DFT results

Hf₅C₂N₃(100) surface (space group R3̄m, No. 166), 8.3 Å thick layer by DFT-PBEsol → workfunction 4.54 eV
ordered ScTa₀.₅Nb₀.₅N₂(112̄0) surface (space group P6̄m2, No. 187), 4.6 Å thick layer by DFT-PBEsol → workfunction 2.91 eV
FeTi2S2Se2 (space group C2/m), (001) surface, 15.7 Å film by DFT-PBEsol (remark: doubtful) → workfunction 4.83 eV
W₂MoSi₆(001) surface (space group C222, No. 21), 6.6 Å thick layer by DFT-PBE → workfunction 4.28 eV
YbSi, (001) film, about 8 Å thick by DFT-PBE → workfunction 3.31 eV
RhCo, slab model of the (001) surface, t_film ≈ 8 Å, surface ∥ parent {10-11}_hex, Ru replacing the outermost Co by DFT-PBE → workfunction 5.07 eV
LaIrGe₃(100) surface (space group I4mm, No. 107), 11.2 Å thick layer by DFT-r2SCAN → workfunction 4.01 eV
TiV₃Al₂C₂(112̄0) surface (space group P3m1, No. 156), 4.4 Å thick layer by revPBE → workfunction 3.48 eV
MoTe2 (space group P21/m), sheet, 2 layers by DFT-PBE → workfunction 4.39 eV [expt.: MoTe2 (1T' (monoclinic), P21/m): work function 4.5 eV (film, UPS)]
CoZn(101̄0) surface (space group P6₃/mmc, No. 194), 6.8 Å thick layer by WC → workfunction 4.39 eV
vanadium(IV) selenide (VSe₂) (space group P3̄m1, No. 164), 2D sheet, number of layers: 1 by PBE+D3(BJ) → workfunction 4.95 eV [expt.: VSe2 (P-3m1): work function 5 eV (film, 1 layer, 300 K, synchrotron photoemission)]
LiCd(101̄0) surface (space group R3̄m, No. 166), 5.2 Å thick layer by DFT-PBEsol → workfunction 3.56 eV